Q: What does DFT (LDA) give for Cd5S2Te3 (I-4m2)?
A: The mean atomic volume is 29 Å^3/atom.

Task: estimate the DFT-PBEsol result for lanthanum copper oxysulfide (Cmme).
Answer: mean atomic volume 18 Å^3/atom
Measurements on LaCuOS (P4/nmm) find a volume of 17.00 Å³/atom (diffraction).

Q: What does DFT (r2SCAN) give for InCdAs2 (P2/m)?
A: The mean atomic volume is 24 Å^3/atom.

Task: estimate the r2SCAN+D3(BJ) result for 1T-PtSe2 (P-3m1) (+1.5% uniaxial strain along [11-20]).
Answer: mean atomic volume 21 Å^3/atom
In experiments on unstrained PtSe2 (P-3m1), the volume is 20.18 Å³/atom (diffraction).

Q: What does GFN1-xTB (tight binding) give for B4P2NSb (P-4m2)?
A: The mean atomic volume is 11 Å^3/atom.

Task: estimate the DFT (r2SCAN) result for ZrTiW2Si2 (P4mm).
Answer: mean atomic volume 16 Å^3/atom

Task: estimate the SevenNet-0 (machine-learned potential) result for Eu4SeTe3 (R-3m).
Answer: mean atomic volume 34 Å^3/atom

Task: estimate the DFT-PBEsol result for InAlSTe (Pm) (+0.5% biaxial strain in the (001) plane).
Answer: mean atomic volume 26 Å^3/atom

Q: What does DFT (r2SCAN) give for CaGeSeO6 (P312)?
A: The mean atomic volume is 12 Å^3/atom.

Q: What does GFN1-xTB (tight binding) give for GeSi5 (I-4m2)?
A: The mean atomic volume is 22 Å^3/atom.

Task: estimate the mBEEF result for GaCoMn2 (F-43m) (biaxial ε∥ = +1.2%, (001) plane).
Answer: mean atomic volume 13 Å^3/atom

Q: What does DFT (r2SCAN) give for BiAg2NaBr6 (R3)?
A: The mean atomic volume is 30 Å^3/atom.

Q: What does rVV10 give for silicon tetrafluoride (I-43m) (at p = 6 GPa)?
A: The mean atomic volume is 12 Å^3/atom.
In experiments on SiF4 (I-43m) at ambient pressure, the volume is 15.83 Å³/atom (diffraction).

Task: estimate the DFT (r2SCAN) result for Ba3As2O8 (R-3m).
Answer: mean atomic volume 16 Å^3/atom
Experimentally, it has a volume of 15.63 Å³/atom (diffraction).

Q: What does DFT-PBEsol give for La3As2 (C2/m)?
A: The mean atomic volume is 32 Å^3/atom.

Task: estimate the hybrid DFT (HSE06) result for Cu2Zn (Fd-3m).
Answer: mean atomic volume 13 Å^3/atom